1. MoSi2-type TaNi2: PET-MAD-S 1.6 (machine-learned potential) lowest ω_opt(Γ) (< 0 if imaginary) 176.7 cm-1
2. ordered Mg0.5Zn0.5O (space group P4/mmm, no. 123): DFT-PBEsol mean atomic volume 9.5 Å3/atom
3. AlWMo2 (space group P2/m), +1.6% biaxial strain in the (100) plane: DFT-PBE DOS within ~0.2 eV of E_F 0.681 states/eV per atom, average v_F 4.134 10⁵ m/s
4. Fe2Co2Pt3 (space group I4mm, no. 107): EAM (force field) (remark: doubtful: it relaxed to a cell whose proportions differ from the given one's by over 8%) single-crystal elastic constant C44 107.1 GPa
5. Pd3AgCoIn (space group P3m1, no. 156): MACE-MPA-0 (machine-learned potential) (remark: without LO-TO splitting) ω_max(Γ) 176 cm-1
6. Sb2OSe2 (space group P4/nmm, no. 129): B3LYP (remark: doubtful: the step to a band edge, which was taken from another method's bands, may not hold here) computed band-gap energy 0.61 eV
7. YFe2SiC (space group Cmcm, no. 63): DFT-PBE ΔE_f -0.54 eV/atom
8. Ag2Tl2AsCl (space group Pmn21, no. 31), +1% uniaxial deformation along [001]: DFT-PBE DOS within ~0.4 eV of E_F 0.131 states/eV per atom, E_strain -0.049 meV per atom, uniaxial stress (tension positive) 0.015 GPa
9. Mn2Fe2Co10NiPd (space group I4/mmm, no. 139), biaxially strained by -2% in the (001) plane: DFT-PBEsol DOS within ~0.4 eV of E_F 1.371 states/eV per atom, spin polarization around the Fermi energy -2.38 %, max. atomic spin moment m_s 2.679 Bohr magnetons, average in-plane normal stress (+ tensile, − compressive) -6.414 GPa
10. hexagonal BN, +2% uniaxial deformation along [11-20]: DFT (LDA) mean atomic volume 8.7 Å3/atom [measured: unstrained BN (P63/mmc): volume = 9.04 Å³/atom (diffraction)]
11. InS (space group P-6m2): PBE+D3(BJ) compression modulus 29 GPa
12. Au3Ag3Sn2 (space group Pmm2, no. 25), -0.8% uniaxial deformation along [010]: DFT-PBEsol E_strain 0.428 meV per atom, uniaxial stress (tension positive) -0.728 GPa
13. Fe3Se4 (space group C2/m), +0.8% biaxial strain in the (010) plane: DFT-PBEsol DOS within ~0.2 eV of E_F 0.882 states/eV per atom, spin polarization around the Fermi energy -34.01 %, max. atomic spin moment m_s 1.590 Bohr magnetons [measured: unstrained Fe3Se4 (monoclinic, pseudo NiAs type, C2/m): ordered moment = 2.89 μB (powder, for Fe, 4.2 K, Fe(1) site, 2(c), neutron diffraction)]
14. rock-salt GaN (space group Fm-3m): HSE06+D3(BJ) computed lowest direct bandgap 3.617 eV [measured: GaN (P63mc): band gap = 3.39 eV (bulk)]
15. CdZnSi4O10 (space group Amm2, no. 38): DFT-r2SCAN (remark: doubtful) direction-averaged hole mass m_h (harmonic mean) 5.288 m_e
16. Nb: GFN1-xTB (tight binding) Hill shear modulus 36.04 GPa, Hill-averaged Young's modulus 96.43 GPa, single-crystal elastic constant C11 140.9 GPa, single-crystal elastic constant C12 78.17 GPa, single-crystal elastic constant C44 39.55 GPa, isotropic Poisson ratio (VRH) 0.338 [measured: shear modulus = 37 GPa, Young's modulus = 105 GPa (bcc), C11 = 246.5 GPa (bcc, single crystal, 300 K), C12 = 133 GPa (bcc), C44 = 28.7 GPa (single crystal, 300 K), Poisson's ratio = 0.397 (293 K, isotropic aggregate)]